Calculated properties

When Ta3W5 [Im-3m] is calculated with PBEsol, the bulk modulus is 281 GPa. When Al4NAs3 [Amm2] (+3% biaxial strain in the (010) plane) is calculated with r2SCAN, the longest distance from As to its first shell of neighbours is 2.508 Å and the strain normal to the (010) plane is -1.526 %. When CoMg2O6Sr3 [C2] is calculated with r2SCAN+rVV10, the net moment is 0.2 μB/atom. We ran PBEsol on Ag3LaZn2 [P6/mmm] and found that its lowest optical phonon at the zone centre (negative if imaginary) is 40.21 cm⁻¹, its resistivity from phonons at 300 K (in the basal plane) is 38.76 μΩ cm, its resistivity from phonons at 300 K (along c) is 17.51 μΩ cm, its electron-phonon coupling constant λ is 0.461 and its electrons' mean free path at 300 K is 4.860 nm. We ran PBEsol on Al2LiNaSe4 [I-4] and found that its mean electron mass is 0.24 m_e. When Al3Pt [P2_1/m] is calculated with HSE06 (remark: doubtful: the k-mesh, or the interpolation on it, may be too coarse), the density of states within about 0.2 eV of the Fermi level is 0.247 states/eV per atom. We ran r2SCAN on Al5As4Sb [I-4] (-1.6% uniaxial strain along [001]) and found that its volume is 24 Å³/atom. When Cu2Mo3 [I4/mmm] is calculated with PBEsol (remark: without LO-TO splitting), the top optical phonon is 243 cm-1. When AlRu [P4/mmm] is calculated with MS0, the volume is 13 Å³/atom. In the lab, AlRu (Pm-3m) shows a volume of 13.39 Å³/atom (diffraction). When Ge3Sn2 [C2/m] is calculated with SevenNet-0 (machine-learned potential), the energy of formation is 0.0 eV/atom. When AlInLa2Mg4O2 [I4/mmm] is calculated with vdW-DF-C09, the density of states within about 0.2 eV of the Fermi level is 0.242 states/eV per atom. We ran PBEsol on AlCa2O6Sb [C2/m] (remark: doubtful) and found that its hole mass (harmonic mean over directions) is 1.600 m_e. When AlCdGa2La [I-4m2] is calculated with PBEsol, the phonon-limited resistivity at 300 K is 30 μΩ cm. When Ni2In3 [P-3m1] is calculated with r2SCAN, the volume is 18 Å³/atom. Experimentally, it has a volume of 17.65 Å³/atom (diffraction). We ran HSE06 on GaInO6Sc2 [P-3m1] (at 1.5 GPa) and found that its calculated smallest direct gap is 3.852 eV. When rhombohedral S2W (+1.5% shear strain between [1-100] and [11-20]) is calculated with r2SCAN+D3(BJ) (remark: without LO-TO splitting), the top optical phonon is 438 cm-1. Experimentally, S2W (P63/mmc) has a highest zone-centre phonon of 438 cm⁻¹ (at 300 K, by infrared reflectance, on a pressed pellet). We ran HSE06 on Nb2TiMo4 [R3m] and found that its calculated band gap is 0.0 eV. We ran PBEsol on La3O7Ta [C222_1] and found that its volume is 15 Å³/atom. We ran r2SCAN+D4 on La4O [Pm-3m] (-0.8% biaxial strain in the (110) plane) and found that its volume is 28 Å³/atom. When CaGe [Cmcm] (+3% biaxial strain in the (001) plane, other dimensions held) is calculated with HSE06 (remark: without LO-TO splitting), the top optical phonon is 211 cm-1. We ran B3PW91 on AlAsIn3Sb3 [Cm] (-0.5% uniaxial strain along [100]) and found that its calculated band gap is 0.9 eV. When Se2SnTa [P-6m2] is calculated with HSE06, the bulk modulus is 66 GPa. We ran SevenNet-l3i5 (machine-learned potential) on N3Sc2Zr [Immm] and found that its bulk modulus is 208 GPa. We ran sX-LDA on AlGa3In4P8 [P-4m2] and found that its calculated band gap is 1.4 eV. When In2Si2S3O3 [P1] (-2% uniaxial strain along [001]) is calculated with r2SCAN, the lowest optical phonon at the zone centre (negative if imaginary) is 61.75 cm⁻¹. When Mo2PtTi [P4_2/mmc] is calculated with EAM (force field), the lowest optical phonon at the zone centre (negative if imaginary) is 85.20 cm⁻¹. We ran BLYP+D3 on MgO [P4_2/mnm] (-1% uniaxial strain along [110]) and found that its energy relative to the unstrained cell is 0.548 meV/atom and its uniaxial stress, positive in tension is -1.330 GPa. We ran PBEsol on Mn2NiMoO6 [R3] and found that its density is 6.169 g/cm³, its mean distance to the nearest neighbour is 1.936 Å, its lattice constant a is 4.851 Å, its lattice constant c is 14.29 Å and its mean distance from the Ni site to its 6 nearest neighbours is 2.031 Å. We ran mBEEF on Hf2N4VZr [P3m1] and found that its energy of formation is -1.5 eV/atom. When AlNiRuTa [F-43m] is calculated with LDA (remark: doubtful: the average over energy may be far from the value at the Fermi level itself, and can even change the other way), the density of states within about 0.2 eV of the Fermi level is 0.806 states/eV per atom. We ran PBEsol on Be4Cd2S3Se3 [P3m1] and found that its calculated band gap is 2.0 eV. When Lu2GeMoO8 [I-4] is calculated with PBEsol, the volume is 11 Å³/atom.